Calculated properties

cubic strontium titanate, under biaxial strain of -0.5% in the (001) plane
functional: PBE
V/N: 12.2 Å³ per atom
measured: unstrained SrTiO3 (Pm-3m): volume 11.85 Å³/atom (diffraction)

Ti2VWSi8 (C222), (001) biaxial strain, ε∥ = -3%, ε⊥ = 0
functional: CHGNet 0.3.0 (machine-learned potential)
E_strained − E_unstrained: 33.88 meV per atom
average in-plane stress (tensile positive): -14.95 GPa

MgCo6Ga6 (P6/mmm)
functional: SevenNet-l3i5 (machine-learned potential)
wavenumber of the lowest-lying optical phonon at the Brillouin zone centre (negative if imaginary): 45.31 cm-1

Ni2TlGaO5 (Cmcm)
functional: PBE+U
unit-cell parameter a: 3.592 Å
length of lattice vector b: 5.803 Å
length of lattice vector c: 21.74 Å

RuNiAl2 (P4/mmm)
functional: MACE-MPA-0 (machine-learned potential)
formation energy: -0.70 eV/atom

D019 V3Sn (P6_3/mmc)
functional: PET-OMat-S (machine-learned potential)
V/N: 15.7 Å³ per atom
measured: volume 15.99 Å³/atom (diffraction)

ordered In0.5Ga0.5Se (P6_3mc), under biaxial strain of -0.5% in the (0001) plane
functional: PBE+D3(BJ)
V/N: 26.6 Å³ per atom

cubic tantalum nitride
functional: PBEsol
remark: doubtful
formation energy: -1.05 eV/atom
measured: TaN (phase not stated): formation enthalpy -243.3 kJ/mol (298 K)

Sb2S2Te (I41md)
functional: PBEsol
calculated band gap: 0.97 eV

ordered MoS1.25Se0.75 (Pm), Pm ordering, 50% unlike pairs
functional: SevenNet-l3i5+D3(BJ) (machine-learned potential)
V/N: 18.4 Å³ per atom

ordered InP0.5As0.5 (Cm), [100] axis strained uniaxially by -1%
functional: GFN1-xTB (tight binding)
E_strained − E_unstrained: 0.454 meV per atom
σ (uniaxial, tension positive): -0.540 GPa

SnSi5C6 (C2), (100) biaxial strain, ε∥ = +2.4%, ε⊥ = 0
functional: r²SCAN
mean distance to the closest neighbouring atom: 1.926 Å
distance from carbon to the closest atom in its first coordination shell: 1.899 Å
longest C bond length in the first coordination shell: 2.153 Å

Sn2Ge3C7 (P3m1)
functional: PBEsol
V/N: 12.5 Å³ per atom

Ta2O5 (tantalum pentoxide) (Pmmn), under biaxial strain of -1% in the (001) plane
functional: PET-OMAD-S (machine-learned potential)
remark: doubtful
E_strained − E_unstrained: 4.433 meV per atom
average in-plane stress (tensile positive): -4.965 GPa

Au4O3S3 (C2), +1% biaxial strain in the (001) plane
functional: LDA
calculated band gap: 0.21 eV

MnFeCoPd (Amm2), under biaxial strain of -1.5% in the (001) plane
functional: PBE
longest Mn bond length in the first coordination shell: 3.098 Å
relative change in the (001) interplanar spacing: 1.189 %

InAlN2 (Cm), +1.2% uniaxial strain along [010]
functional: LAK
average electron effective mass: 0.22 mₑ

HfZr5N6 (C2/m), [010] axis strained uniaxially by +0.5%
functional: PBEsol
unit-cell parameter a: 5.558 Å
length of lattice vector b: 9.692 Å
length of lattice vector c: 5.558 Å
volumetric mass density: 8.459 g/cm³
mean distance to the closest neighbouring atom: 2.252 Å
distance from zirconium to the closest atom in its first coordination shell: 2.269 Å

MnCoS2 (R-3m), [0001] axis strained uniaxially by -1%
functional: CHGNet 0.3.0 (machine-learned potential)
V/N: 14.1 Å³ per atom

ScAl3O6 (P-3m1), at 4 GPa
functional: TPSS
calculated band gap: 4.29 eV

InSr2NbO6 (P4/mmm)
functional: HSE06@PBE
calculated smallest direct gap: 3.796 eV

ordered W0.5Mo0.5Se2 (P-6m2), (0001) biaxial strain, ε∥ = +2.4%, ε⊥ = 0
functional: PBE+D3(BJ)
wavenumber of the lowest-lying optical phonon at the Brillouin zone centre (negative if imaginary): 25.17 cm-1

Cs2ScAgCl6 (I4/mmm)
functional: vdW-DF-C09
calculated band gap: 3.19 eV

BiNbC2 (P6_3mc)
functional: r2SCAN+D3(BJ)-ATM
V/N: 19.3 Å³ per atom